Computed values

Rb2ZnPdF6 (I4/m)
functional: r2SCAN+rVV10
calculated VBM–CBM gap: 1.42 eV

Na₄CuF₅ (R3̄m)
functional: r2SCAN+rVV10
90th-percentile phonon energy weighted by contribution to ionic screening: 52 meV

Na3LiGe2O6 (P1)
functional: the RPA on the volume (on PBEsol's orbitals)
RPA equilibrium volume: 13.10 Å³/atom

URe₂C₂ (P3̄m1)
functional: r2SCAN
ΔHf: -0.09 eV per atom

ZrCoH₃ (Cmcm), no spin
functional: PBE
modulus of elasticity in shear: 67 GPa
E-modulus: 177 GPa

LuRe₂OsSi₂ (Amm2)
functional: r2SCAN
crystallographic density Dx: 13.57 g cm⁻³
energy above the lowest-energy combination of other phases: 46 meV atom⁻¹
cohesive energy of the solid: 6.63 eV per atom
density of states at the Fermi level: 0.42 per eV per atom

LiHB2O4 (P1)
functional: r2SCANh
calculated minimum vertical gap between the valence and conduction bands: 7.42 eV
crystallographic density Dx: 2.16 g cm⁻³
energy above the lowest-energy combination of other phases: 60 meV atom⁻¹

LiClO4 (I-42m)
functional: r2SCAN+rVV10
crystallographic density Dx: 2.62 g cm⁻³
energy above the lowest-energy combination of other phases: 74 meV atom⁻¹
cohesive energy of the solid: 3.07 eV per atom
measured: LiClO4 (orthorhombic, Pnma): density = 2.428 g/cm³

AgGaTe2 (I-42d)
functional: a Pourbaix diagram (r2SCAN, with tabulated energies of ions and oxides)
max. dissolved or volatilized atom fraction (O and H not counted, pH 7, E = −0.7 to 0.7 V): 50 %
Pilling–Bedworth ratio for the O-containing solids formed at the material's least stable point from −0.7 to 0.7 V at pH 7: 0.4
maximum Pourbaix decomposition energy at pH 7 from −0.7 to 0.7 V: 0.97 eV per atom

TaSbO3 (F-43m)
functional: r2SCAN+D4
ΔHf: -2.22 eV per atom

ScCo₂ (P6₃/mmc)
functional: r2SCAN
total magnetic moment per atom: 0.81 Bohr magnetons per atom

alpha-cristobalite SiO₂
functional: HSE06
calculated VBM–CBM gap: 7.51 eV
measured: SiO2 (phase not stated): band gap = 9.0 eV (indirect)

SrEuNBr (P2/m)
functional: r2SCAN
crystallographic density Dx: 5.86 g cm⁻³
energy above the lowest-energy combination of other phases: 15 meV atom⁻¹
cohesive energy of the solid: 4.08 eV per atom
density of states at the Fermi level: 0.16 per eV per atom

Ba₃Yb₂O₅Te (P4/mmm)
functional: PBEsol
non-f band gap (PBEsol, valence from the Hubbard-I limit): 2.0 eV

ScCuSn (F-43m)
functional: r2SCAN
total magnetic moment per atom: 0.00 Bohr magnetons per atom

BaRhAsF (P4/nmm)
functional: PBE
total magnetic moment per atom: 0.00 Bohr magnetons per atom